{"compound": "scheelite-type PbWO4", "space_group": "I41/a", "experiment": "bulk modulus 66 GPa (powder, equation of state fitted to measured pressure-volume data)", "method": "vdW-DF-cx", "bulk modulus [GPa]": 74}
{"compound": "gamma'-MoC", "space_group": "P63/mmc", "method": "HSEsol", "volume [Å³/atom]": 10}